First-principles data

Ni4Sn3Si [Pm] by rSCAN -> calculated VBM–CBM gap 0.0 eV
orthorhombic Sr$_{2}$Ru$_{2}$N$_{3}$F$_{3}$ [Fmm2] by DFT (PBE) (remark: doubtful) -> b-axis lattice constant 13.25 Å, mean nearest-neighbor separation 2.101 Å
tetragonal Li$_{2}$FeCuO$_{4}$ [I$\bar{4}$m2], -1% uniaxial strain along [001] by PET-OMat-S (machine-learned potential) -> strain energy E$_{s}$ 0.412 meV per atom, uniaxial tensile stress (negative in compression) -1.485 GPa
orthorhombic La$_{2}$Co$_{3}$ [Cmce], -1% biaxial strain in the (001) plane by DFT (PBE) -> atomic volume 19 Å³ per atom [measured: unstrained La2Co3 (Cmce): volume = 19.59 Å³/atom (diffraction)]
TaIrAl2 [I-4m2], on the lattice of TaNiAl2 by DFT (PBEsol) -> density of states at the Fermi level 0.545 states/eV per atom, mean Fermi speed 3.627 10⁵ m/s
orthorhombic Ca$_{3}$GeS [Pnma] by r2SCAN meta-GGA -> atomic volume 28 Å³ per atom
CdI2-type magnesium bromide, +0.5% biaxial strain in the (0001) plane by PBE+D3(BJ) -> atomic volume 26 Å³ per atom
rhombohedral AlB$_{4}$N$_{4}$P [R3m] by DFT (PBE) -> atomic volume 8 Å³ per atom